Simulation summary

compound & space group & system & theory & remark & result & experiment \\
\hline
Cd2SSe & P3m1 & neutral S interstitial, 36-atom cell & PBE+D3 & - & theoretical largest energy gap near the Fermi level 0.616 eV; theoretical energy of the lowest unoccupied state relative to the highest occupied state 0.616 eV & - \\
2H-molybdenum disulfide & P6$_3$/mmc & neutral V$_{S}$, 24-atom supercell & HSE06@PBE & - & theoretical largest energy gap near the Fermi level 0.746 eV; theoretical energy of the lowest unoccupied state relative to the highest occupied state 0.746 eV & - \\
CsKAgGaF$_6$ & F$\bar{4}$3m & Ba$_{Cs}$, 1 out of 4 & PBE+D3(BJ) & - & theoretical largest energy gap near the Fermi level 2.340 eV; theoretical energy of the lowest unoccupied state relative to the highest occupied state 0.000 eV & - \\
beta-bismuth monoiodide & C2/m & - & DFT-HSE06 & - & theoretical largest energy gap near the Fermi level 1.142 eV; theoretical energy of the lowest unoccupied state relative to the highest occupied state 1.142 eV & band gap 0.12 eV (at 316 K, by angle-resolved photoemission, on a single crystal) \\
WMoS$_2$Se$_2$ & P$\bar{6}$m2 & neutral S$_{i}$, 24-atom supercell & GFN1-xTB (tight binding) & - & theoretical largest energy gap near the Fermi level 0.802 eV; theoretical energy of the lowest unoccupied state relative to the highest occupied state 0.802 eV & WMoS2Se2 (alloy, P63/mmc): optical gap 1.74 eV (nanostructure, UV-Vis absorbance) \\
In4AlP5 & Cm & - & DFT-HSE06 & - & theoretical largest energy gap near the Fermi level 1.824 eV; theoretical energy of the lowest unoccupied state relative to the highest occupied state 1.824 eV & Al0.2In0.8P (P63mc): band gap 1.8 eV (nanostructure, 300 K, broad cathodoluminescence peak assigned to the shell) \\
phosphorus & - & Ge$_{P}$ in a sheet, 1 out of 32 & DFT-HSE06 & doubtful & theoretical largest energy gap near the Fermi level 1.294 eV & - \\
ScAlN$_2$ & Pna2$_1$ & neutral V$_{Al}$, 32-atom supercell & PBE0 & - & theoretical largest energy gap near the Fermi level 1.931 eV; theoretical energy of the lowest unoccupied state relative to the highest occupied state 1.694 eV; total spin magnetic moment of the cell 3 Bohr magnetons; highest spin magnetic moment among all atomic sites 0.533 Bohr magnetons & - \\